Calculated properties

trigonal Ti2CrN3 in P-3m1 ([0001] axis strained uniaxially by +4.5%) was studied in DFT (PBE), where its computed band gap equals 0.00 eV.
rutile tin dioxide in P4_2/mnm was studied in PW91, where its computed band gap equals 0.98 eV. When SnO2 (P42/mnm) is measured, the band gap is 3.6 eV (300 K, optical).
Within DFT (LDA), orthorhombic CdSn5Se6 in Cmm2 is found to have a computed band gap of 0.00 eV.
tetragonal Fe3Co3Ga2C in P4mm ((001) plane strained biaxially by +0.5%) was studied in DFT (PBE), where its computed band gap equals 0.00 eV.
orthorhombic Fe2PtNi9 in Cmmm was studied in TPSS, where its computed band gap equals 0.00 eV.
orthorhombic PtNiSi2 in Pmc2_1 ([010] axis strained uniaxially by +1%) was studied in WC, where its computed band gap equals 0.00 eV.
Within HSE06@PBE, monoclinic CdAl2Se2Te2 in C2 ((001) plane strained biaxially by -3%) is found to have a computed band gap of 2.21 eV.
orthorhombic Ir5CoAl6 in Cmmm ([100] axis strained uniaxially by +1%) was studied in DFT (PBE), where its computed band gap equals 0.00 eV.
Within GW (G0W0 from PBE), NaCl-type sodium hydride is found to have a computed band gap of 6.13 eV.
spinel MgRh2O4 in Fd-3m was studied in DFT (LDA), where its computed band gap equals 0.98 eV.
Within DFT (LDA), Cd2SbBr in P3m1 (at 4 GPa) is found to have a computed band gap of 0.00 eV.
Within DFT (r2SCAN), trigonal CsInI2 in P-3m1 is found to have a computed band gap of 2.59 eV.
cubic K2SnBr6 (potassium hexabromostannate) in Fm-3m (under an applied pressure of 2 GPa) was studied in WC, where its computed band gap equals 0.64 eV.
Within HSE06@PBE, trigonal GeSi3O8 in P321 (P321 site ordering, fraction of unlike pairs = 12%) is found to have a computed band gap of 5.92 eV.
triclinic Hf3Ge3Si6N16 in P1 was studied in DFT (PBEsol), where its computed band gap equals 2.91 eV.
Within WC, hexagonal K5AgTe3 in P-62m (under an applied pressure of 0.5 GPa) is found to have a computed band gap of 1.13 eV.
tetragonal HfZr3O8 in P-42m was studied in DFT (r2SCAN), where its computed band gap equals 4.72 eV.
Within GW (G0W0 from PBE), AlBP2 in P-4m2 is found to have a computed band gap of 1.51 eV.
Within DFT (PBEsol), tetragonal BaCoCO2 in P4/mmm (at the lattice parameters of SrCoCO2) is found to have a computed band gap of 0.00 eV.
Within WC, orthorhombic In2GaP2As in Imm2 (+1.5% biaxial strain parallel to (001), zero out-of-plane strain) is found to have a computed band gap of 0.16 eV.
monoclinic Sn6SiC5 in Cm was studied in WC, where its computed band gap equals 0.00 eV.
rhombohedral FeBr3 (iron(III) bromide) in R-3 ((0001) plane strained biaxially by -1.2%) was studied in HSE03, where its computed band gap equals 2.04 eV.
Within DFT (PBE), monoclinic SrHfAu8Sb4 in C2/m is found to have a computed band gap of 0.00 eV.
Within DFT (PBE), hexagonal WSnSe4 in P-6m2 ((0001) plane strained biaxially by -2.4%) is found to have a computed band gap of 0.00 eV.